When trigonal ZrSiC2 (space group P3m1) is calculated with DFT (PBEsol), the volume is 13 A^3/atom.
Experimentally, SiO2 (Cc) has a volume of 14.74 Å³/atom (diffraction). We ran PBE+D3 on monoclinic silicon dioxide (space group Cc) and found that its volume is 14 A^3/atom.
When As2Te2S (space group R3m) is calculated with r2SCAN+rVV10, the volume is 25 A^3/atom.
We ran SevenNet-0 (machine-learned potential) on trigonal NiPtCu2 (space group P3m1) and found that its volume is 13 A^3/atom.